DFT results

Formula, Space group, Case, Method, Remark, Result, expt.
rhombohedral Ru2CeMgO6, R32, at p = 2 GPa, DFT-r2SCAN, -, DOS within ~0.2 eV of E_F 0.400 states/eV per atom; spin polarization P close to the Fermi level -99.32 %; largest atomic spin magnetic moment 0.854 μB, -
trigonal SnTiS3Se, P3m1, -, LAK, doubtful: the gap is so narrow that the bands may be crossed or inverted, calculated E_g (direct) 0.805 eV, -
tetragonal SnCu2CaSe4, I-4, -, MACE-MPA-0 (machine-learned potential), -, formation enthalpy -0.63 eV per atom, -
ZrSi3C2Ge2, P3m1, -, vdW-DF-cx, -, DOS within ~0.2 eV of E_F 0.293 states/eV per atom, -
Fe4Co3Ni, Im-3m, -, PET-OMat-S (machine-learned potential), -, shear modulus (VRH average) 43.69 GPa; VRH-averaged elastic modulus E 120.6 GPa; C11 175.8 GPa; C12 163.2 GPa; C44 117.3 GPa, -
tetragonal AlYN2, P4/mmm, -, GW (G0W0@PBE), -, calculated band gap 0.63 eV, -
orthorhombic Co5Ir, Amm2, "(100) biaxial strain, ε = +2%", DFT-PBE, -, volume per atom 11.9 Å³ per atom, -
monoclinic ordered Sn0.25Ge0.375Si0.375, Cm, +1.6% axial strain along [001] at fixed cross-section, DFT-r2SCAN, -, average nearest-neighbor distance ⟨d_NN⟩ 2.485 Å; min. Sn–1NN distance 2.578 Å; longest Sn bond length in the first coordination shell 2.728 Å, -
cubic trinickel aluminide, Pm-3m, same cell size and shape as Ni3Sb, PET-OMat-S (machine-learned potential), without LO-TO splitting, ω_max(Γ) 244 1/cm, -
monoclinic NiCaSi2O6, C2/c, -, PBE+U, -, volume per atom 11.3 Å³ per atom, volume 10.88 Å³/atom (diffraction)
NbVS4, -, free-standing 2D crystal, DFT (LDA), -, lattice parameter a 3.189 Å; unit cell dimension b 5.519 Å; average nearest-neighbor distance ⟨d_NN⟩ 2.351 Å; thickness d from the bottommost to the topmost atom 3.087 Å; min. V–1NN distance 2.331 Å; longest V bond length in the first coordination shell 2.346 Å, -
CoClBr, -, free-standing 2D crystal, SevenNet-l3i5 (machine-learned potential), -, mean 2D Young's modulus 37.28 N/m, -
hexagonal Bi5MnLa3, P6_3/mcm, -, DFT-PBE, -, volume per atom 30.3 Å³ per atom, "volume 29.46 Å³/atom (193 K, diffraction)"
hexagonal Hg6HfMg, P-6m2, under uniaxial strain of -2.25% in the [0001] direction, DFT-PBE, -, volume per atom 22.2 Å³ per atom, -
ferroelectric cesium dihydrogen phosphate, -, -, DFT-r2SCAN, without LO-TO splitting, ω_max(Γ) 2955 1/cm, "highest zone-centre phonon 2680 cm⁻¹ (80 K, Raman)"
rhombohedral SnMn2CoO6, R3, -, AM05, -, DOS within ~0.2 eV of E_F 0.422 states/eV per atom; spin polarization P close to the Fermi level 99.47 %; largest atomic spin magnetic moment 4.017 μB, -
Zn2InAl3O8, R-3m, -, r²SCANh, -, calculated band gap 4.34 eV, -
hexagonal GaAu2BSi2, P-6m2, -, DFT (LDA), -, DOS within ~0.2 eV of E_F 0.235 states/eV per atom, -
trigonal Al2InAs3, P3m1, -, DFT-PBEsol, -, effective mass of electrons 0.07 mₑ, -
trigonal GaGe2SbTe5, P3m1, same cell size and shape as ScGe2SbTe5, r²SCAN+rVV10, -, average nearest-neighbor distance ⟨d_NN⟩ 2.918 Å; mean bond length between the Ga site and its 6 nearest neighbours 2.928 Å, -
trigonal Hg6SeS2Te3, P31m, -, DFT-PBEsol, -, lowest zone-center optical phonon frequency (negative if imaginary) 16.50 1/cm, -
PtS, P42/mmc, -, GW (G0W0@PBE), -, calculated E_g (direct) 1.335 eV, "band gap 0.64 eV (tetragonal, B17, polycrystal, thermal gap, p-type)"
zinc-blende hafnium carbide, F-43m, -, DFT (LDA), -, calculated E_g (direct) 0.224 eV, -
8H-ZnS, P63mc, -, SevenNet-l3i5+D3(BJ) (machine-learned potential), -, volume per atom 19.5 Å³ per atom, "volume 19.71 Å³/atom (8-layer polytype, diffraction)"
NbSiC2, P3m1, -, PET-OMat-S (machine-learned potential), without LO-TO splitting, ω_max(Γ) 705 1/cm, -
tetragonal CuNaO, I4/mmm, "under biaxial strain of +2% in the (001) plane, other dimensions fixed", DFT-PBEsol, -, average nearest-neighbor distance ⟨d_NN⟩ 2.011 Å; min. Na–1NN distance 2.365 Å; longest Na bond length in the first coordination shell 2.428 Å, -
MgCuW2O8, P2, -, CHGNet 0.3.0 (machine-learned potential), -, lowest zone-center optical phonon frequency (negative if imaginary) 68.32 1/cm, -
hexagonal WSc2N2O2, P-6m2, -, MACE-MPA-0 (machine-learned potential), -, lowest zone-center optical phonon frequency (negative if imaginary) -269.2 1/cm, -
Cd4SSe3, Cm, +2% uniaxial strain along [010], DFT-r2SCAN, -, calculated E_g (direct) 1.193 eV, -
perovskite SrTaNO2, I4/mcm, -, DFT-PBEsol, -, S-wave velocity of the polycrystalline material 3.948 km s⁻¹; elastic Debye temperature θ_D 556.7 K, -
VWN2, Imm2, -, DFT-PBEsol, -, lattice parameter a 2.802 Å; unit cell dimension b 5.473 Å; unit-cell edge length c 4.832 Å; theoretical density 11.77 g/cm³; average nearest-neighbor distance ⟨d_NN⟩ 2.109 Å; min. N–1NN distance 2.107 Å, -
tetragonal ordered Sn0.5Ge0.5As, I-42d, -, DFT-PBEsol, -, DOS within ~0.2 eV of E_F 0.306 states/eV per atom, -